DFT results

ZrS3 in P2_1/m
functional: GFN1-xTB (tight binding)
remark: doubtful: it relaxed to a cell whose proportions differ from the given one's by over 8%
cell volume per atom: 19.0 A^3/atom

Hg5Se3Te2 in Imm2, at 1 GPa
functional: HSE
calculated energy band gap: 0.00 eV

rokühnite (H4FeO2Cl2), -1.5% axial strain in the [001] direction
functional: r²SCAN
lattice parameter along the a axis: 7.211 Å
cell length b: 8.660 Å
cell length c: 3.532 Å
theoretical density: 2.469 g cm⁻³
mean NN distance: 1.377 Å
shortest Fe–neighbor distance in the first coordination shell: 2.076 Å
lab value: H4FeO2Cl2 (C2/m): a = 7.352, b = 8.561, c = 3.637 Å (298 K, X-ray powder diffraction, on the paper's own axes); unstrained H4FeO2Cl2 (C2/m): density = 2.35 g/cm³

Nb6C5S in P-31m
functional: SevenNet-0 (machine-learned potential)
lowest zone-center optical phonon frequency (negative if imaginary): -43.72 cm⁻¹